BaGeF6 (R-3m): theory against experiment

### Density
| source | value | notes |
|---|---|---|
| experiment | 4.56 g/cm³ | - |
| r²SCAN | 4.86 g/cm³ | calculated |
| PBE | 4.592 g/cm³ | calculated |
| r2SCAN+rVV10 | 4.97 g/cm³ | calculated |
| PBE0 | 4.77 g/cm³ | calculated |
| HSE06 | 4.777 g/cm³ | calculated |
| r2SCAN+U | 4.87 g/cm³ | calculated |

### Lattice constant c
| source | value | notes |
|---|---|---|
| experiment | 7.11 Å | BaSiF6 type |
| PBE | 7.219 Å | calculated |
| r²SCAN | 7.106 Å | calculated |
| HSE06 | 7.16 Å | calculated |

### Volume
| source | value | notes |
|---|---|---|
| experiment | 13.63 Å³/atom | diffraction |
| r2SCAN+U | 13.82 Å³/atom | calculated |
| PET-OMat-S (machine-learned potential) | 14.62 Å³/atom | calculated |
| r2SCAN+rVV10 | 13.54 Å³/atom | calculated |
| PBE0 | 14.11 Å³/atom | calculated |
| WC | 13.72 Å³/atom | calculated |
| SevenNet-l3i5 (machine-learned potential) | 14.6 Å³/atom | calculated |
| r²SCAN | 13.82 Å³/atom | calculated |
| PBE+D3 | 14.62 Å³/atom | calculated |
| PBEsol | 13.68 Å³/atom | calculated |
| TPSS | 14.18 Å³/atom | calculated |
| PBE | 14.64 Å³/atom | calculated |
| vdW-DF2 | 14.74 Å³/atom | calculated |
| HSE06 | 14.07 Å³/atom | calculated |
| PET-MAD-S 1.6 (machine-learned potential) | 13.83 Å³/atom | calculated |

### Lattice constant a
| source | value | notes |
|---|---|---|
| experiment | 7.3 Å | BaSiF6 type |
| HSE06 | 7.379 Å | calculated |
| PBE | 7.497 Å | calculated |
| r²SCAN | 7.329 Å | calculated |